Crystal & Space group & Case & Method & Remark & Result & experimental value \\
\hline
BaSiF6 & Fm-3m & - & hybrid DFT (HSE06) & - & cell volume per atom 20 Å^3/atom & BaSiF6 (R-3m): volume 13.08 Å³/atom (diffraction) \\
Co2AuCuN & P4/mmm, tetragonal & - & BEEF-vdW & not the ground state & cell volume per atom 12 Å^3/atom & - \\
C8H4N2Se2 & P21/c, monoclinic & at 1 GPa & HSE06+D3 & - & calculated electronic band gap 3.6 eV & - \\
KAsHf2O6 & Amm2 & at 6 GPa & PBE0@PBE & - & calculated direct band gap 6.093 eV & - \\
Sr4Cr3O10 & I4/mmm, tetragonal & -0.8% biaxial strain in the (001) plane & DFT (PBEsol) & not the ground state & density of states N(E) averaged over approximately EF ± 0.4 eV 0.454 states/eV per atom; spin polarization P close to the Fermi level 83.20 %; maximum local spin moment 1.810 Bohr magnetons; elastic strain energy 1.319 meV atom⁻¹; avg. in-plane stress (+ = tension) -2.392 GPa & - \\
Mg2YSbO6 & R3, rhombohedral & - & rSCAN & doubtful & reciprocal of the direction-averaged inverse hole effective mass 3.712 m₀ & - \\
Mo2RhCo & P4/mmm, tetragonal & - & DFT (r2SCAN) & - & bulk modulus B0 281 GPa & - \\
ordered Mo2.5W0.5Ru2 & P4/mmm, tetragonal & - & PET-OMat-S (machine-learned potential) & doubtful: the cell is unstable against strain in DFT & elastic stiffness constant C11 204.3 GPa; elastic stiffness constant C12 361.5 GPa; elastic stiffness constant C13 206.4 GPa; elastic stiffness constant C33 368.7 GPa; elastic stiffness constant C44 93.97 GPa & - \\
MoSn2SSe5 & P3m1, trigonal & - & BEEF-vdW & doubtful: it includes the strain energy of another functional's geometry & formation energy -0.3 eV/atom & - \\
N & Cmcm, orthorhombic & at 4.5 GPa & r2SCAN+D3(BJ) & - & cell volume per atom 14 Å^3/atom & - \\
KMn2Br7 & Cmmm, orthorhombic & - & r2SCAN+rVV10 & not the ground state; doubtful: it includes the strain energy of another functional's geometry & formation energy -1.3 eV/atom & - \\
NbMoSi & Pnma, orthorhombic & at 15 GPa & DFT (r2SCAN) & - & largest Mo–ligand distance in the first coordination shell 2.965 Å; relative change in volume ΔV/V0 -5.727 % & - \\
D022 VAl3 & I4/mmm & - & hybrid DFT (HSE06) & - & calculated electronic band gap 0.0 eV & - \\
ordered Ta0.5Nb0.5Pt7 & P-1, triclinic & - & r2SCAN+rVV10 & - & density of states N(E) averaged over approximately EF ± 0.4 eV 0.753 states/eV per atom & - \\
Lu2NBi & P4/nmm, tetragonal & - & MS0 & doubtful: it includes the strain energy of another functional's geometry & formation energy -1.3 eV/atom & - \\
AlGaO3 & C2/c, monoclinic & - & HSE06+BSE & - & refractive index at 589 nm including excitonic effects 1.896 & - \\
HfZr2C2 & Immm, orthorhombic & - & DFT (r2SCAN) & - & unit cell dimension a 3.317 Å; unit cell dimension b 4.698 Å; c lattice constant 9.907 Å; crystal density 8.282 g/cm³; average distance from each atom to its closest neighbor 2.284 Å & - \\
AgHg2AlSe2S2 & P1 & - & DFT (r2SCAN) & doubtful & reciprocal of the direction-averaged inverse hole effective mass 1.169 m₀ & - \\
U3Si & I4/mmm, tetragonal & - & DFT (PBEsol) & without LO-TO splitting & ω_max(Γ) 305 1/cm & - \\
PbS2 & I4/mcm & - & DFT (r2SCAN) & - & crystal density 6.311 g/cm³; average distance from each atom to its closest neighbor 2.412 Å; unit cell dimension a 6.149 Å; c lattice constant 7.552 Å; average S-site bond length (3 nearest neighbors) 2.754 Å & - \\
WMo3Se3Te5 & P3m1 & +3% biaxial strain in the (0001) plane & rev-vdW-DF2 & - & cell volume per atom 25 Å^3/atom & - \\
ordered Cd0.5Zn0.5Te & Pmn21, orthorhombic & - & hybrid DFT (HSE06) & - & cell volume per atom 32 Å^3/atom & - \\
Lu3O4I & P4/mmm & on the lattice of Lu3O4At & mTASK & - & calculated electronic band gap 3.4 eV & - \\
MgZr4Co5 & P4/mmm, tetragonal & - & SevenNet-0 (machine-learned potential) & - & formation energy -0.2 eV/atom & - \\